Calculated properties

Task: estimate the MEAM (force field) result for NiFe (space group Pm-3m).
Answer: cell volume per atom 11.6 Å³/atom
Experimentally, NiFe (P4/mmm) has a volume of 11.49 Å³/atom (diffraction).

Task: estimate the MACE-MPA-0 (machine-learned potential) result for tantalum selenide (Ta2Se5) (space group Cmmm).
Answer: cell volume per atom 28.2 Å³/atom

Task: estimate the r2SCAN+SOC result for Mg2HgSeTe2 (space group I-4m2) (+3.6% biaxial strain in the (001) plane).
Answer: cell volume per atom 31.9 Å³/atom

Task: estimate the CHGNet 0.3.0 (machine-learned potential) result for LaTaO4 (space group P-4m2).
Answer: cell volume per atom 12.7 Å³/atom
In experiments on LaTaO4 (Cmc21), the volume is 13.70 Å³/atom (diffraction).

Q: What does SevenNet-0 (machine-learned potential) give for titanium oxide (TiO2) (space group P3_221)?
A: The cell volume per atom is 20.1 Å³/atom.
Measurements on TiO2 (P42/mnm) find a volume of 10.38 Å³/atom (diffraction).

Q: What does PBE give for Sn2GeSi4 (space group R3m) (+0.5% biaxial strain in the (0001) plane)?
A: The cell volume per atom is 25.1 Å³/atom.

Q: What does GFN1-xTB (tight binding) give for Pb5STe4 (space group I4/mmm) (+1.5% biaxial strain in the (001) plane)?
A: The cell volume per atom is 29.6 Å³/atom.

Task: estimate the PET-OMAD-S (machine-learned potential) result for CuPt-ordered In2PAs (space group R3m) (+1.5% biaxial strain in the (10-10) plane).
Answer: cell volume per atom 27.3 Å³/atom